Calculated properties

Within r2SCAN, ZrWAlC (space group P63mc) is found to have a V/N of 14.9 Å³ per atom.

Within PBEsol, A15 V3Ge (space group Pm-3n) is found to have a V/N of 13.0 Å³ per atom. Measurements on it find a volume of 13.65 Å³/atom (diffraction).

Within PET-OMAD-S (machine-learned potential), ZnHgTe₂ (space group P4̄m2) is found to have a V/N of 31.2 Å³ per atom.

MoTiN₂ (space group Imm2) (-1.6% biaxial strain parallel to (001)) was studied in PBEsol, where its V/N equals 9.4 Å³ per atom.

Within PET-OMAD-S (machine-learned potential), Li₄HCl₃ (space group Pm3̄m) is found to have a V/N of 15.0 Å³ per atom.

Within r2SCAN, SiGe (space group Pmma) (-1% biaxial strain parallel to (001)) is found to have a V/N of 21.1 Å³ per atom.

MgAgAs-type NiLuSb was studied in LDA, where its V/N equals 19.0 Å³ per atom. As measured, it has a volume of 20.04 Å³/atom (diffraction).

c-boron nitride (under 10 GPa pressure) was studied in PET-OMAD-S (machine-learned potential), where its V/N equals 5.7 Å³ per atom. In experiments on BN (F-43m) at ambient pressure, the volume is 5.91 Å³/atom (diffraction).

Hg₄SeS₃ (space group P4̄3m) was studied in PBEsol, where its V/N equals 26.4 Å³ per atom.

GaScN₂ (space group R3̄m) (-0.5% biaxial strain parallel to (0001)) was studied in RPBE, where its V/N equals 10.8 Å³ per atom.

Within PBEsol, Al₃Ag (space group Pm3̄m) is found to have a V/N of 16.4 Å³ per atom.

Within SevenNet-0 (machine-learned potential), AlBN₂ (space group R3m) (-0.8% biaxial strain parallel to (0001)) is found to have a V/N of 8.1 Å³ per atom.

Within Stillinger-Weber (force field), hexagonal zinc sulphide (under 2.5 GPa pressure) is found to have a V/N of 19.2 Å³ per atom. Measurements on ZnS (P63mc) at ambient pressure find a volume of 19.81 Å³/atom (diffraction).

Within MS2, rock-salt CdS (space group Fm-3m) is found to have a V/N of 20.2 Å³ per atom. In the lab, CdS (F-43m) shows a volume of 24.81 Å³/atom (diffraction).

Within PBEsol, galena (PbS) (space group Fm-3m) is found to have a V/N of 25.7 Å³ per atom. As measured, it has a volume of 25.98 Å³/atom (200 K, diffraction).

fcc rhodium metal was studied in PBE, where its V/N equals 14.2 Å³ per atom. Experiment gives it a volume of 13.75 Å³/atom (diffraction).

Within Vashishta (force field), zinc-blende InP (space group F-43m) is found to have a V/N of 25.3 Å³ per atom. Experiment gives it a volume of 25.41 Å³/atom (diffraction).

alpha-titanium (under 3 GPa pressure) was studied in MEAM (force field), where its V/N equals 17.2 Å³ per atom. Experiment gives Ti (P63/mmc) at ambient pressure a volume of 17.64 Å³/atom (diffraction).

Within PET-OMAD-S (machine-learned potential), rock-salt titanium mononitride (uniaxial [111] strain of +2.4%) is found to have a V/N of 9.4 Å³ per atom. In the lab, unstrained TiN (Fm-3m) shows a volume of 9.49 Å³/atom (diffraction).

Nowotny–Juza lithium zinc arsenide (under 16 GPa pressure) was studied in PBEsol+D3, where its V/N equals 14.0 Å³ per atom.

zinc-blende InAs (space group F-43m) was studied in LDA, where its V/N equals 27.6 Å³ per atom. When it is measured, the volume is 27.79 Å³/atom (diffraction).

Ruddlesden-Popper cesium tetrachlorocadmate was studied in vdW-DF2, where its V/N equals 36.4 Å³ per atom. In experiments on Cs2CdCl4 (I4/mmm), the volume is 33.36 Å³/atom (diffraction).

HfMo3N4 (space group P-6m2) was studied in PET-MAD-S 1.6 (machine-learned potential), where its V/N equals 10.3 Å³ per atom.

Within r2SCAN, NaTl-type InNa is found to have a V/N of 24.6 Å³ per atom. When it is measured, the volume is 24.63 Å³/atom (diffraction).